DFT results

According to r2SCAN+D4, Tl₂CdSnSe₄ [#121] has a calculated minimum direct energy gap of 1.10 eV. In experiments on it, the band gap is 1.39 eV (optical).
At the r2SCAN0 level, beta-SeCl₄ shows a calculated minimum direct energy gap of 4.95 eV.
At the B3LYP level, orthorhombic BiNbO₄ shows a calculated minimum direct energy gap of 4.87 eV. Experimentally, BiNbO4 (P-1) has a band gap of 3.36 eV (powder, diffuse reflectance).
At the r2SCAN0 level, GaP (at the r²SCAN equilibrium geometry) shows a calculated minimum direct energy gap of 3.74 eV. Experimentally, GaP (F-43m) has a smallest direct gap of 2.78 eV (298 K, at zone centre).
According to DD-RSH-CAM, In₄Te₃ [#58] (lattice parameters and atomic positions from r2SCAN+rVV10) has a calculated minimum direct energy gap of 0.46 eV. In the lab, it shows a band gap of 0.46 eV.
According to HSE06+D3, Cs2CdSn3Se8 [P212121] has a calculated minimum direct energy gap of 1.97 eV. In experiments on Cs2CdSn3Se8 (P212121), the band gap is 2.16 eV (orthorhombic).
At the DFT-PBEsol level, wurtzite AgI shows a calculated minimum direct energy gap of 1.23 eV. As measured, it has a band gap of 2.8 eV (wurtzite, 300 K).
At the revPBE+D3 level, delafossite CuGaO₂ shows a calculated minimum direct energy gap of 1.62 eV. Experimentally, CuGaO2 (Pna21) has a band gap of 1.47 eV (powder, diffuse reflectance absorption edge).
At the r2SCANh level, Ti₃O₅(OH)₂ [#12] shows a calculated minimum direct energy gap of 4.57 eV. When Ti3O5(OH)2 (layered trititanate, C2/m) is measured, the band gap is 3.65 eV (nanostructure, UV-vis diffuse reflectance).
According to DFT-PBE, Ba(IO3)2·H2O [C2/c] has a calculated minimum direct energy gap of 3.76 eV.
According to PBE0, rhombohedral CrBr₃ has a calculated minimum direct energy gap of 3.98 eV. Experimentally, it has an optical gap of 1.68 eV (4.2 K, optical absorption).
At the LAK level, orthorhombic PdS₂ [#61] shows a calculated minimum direct energy gap of 1.29 eV.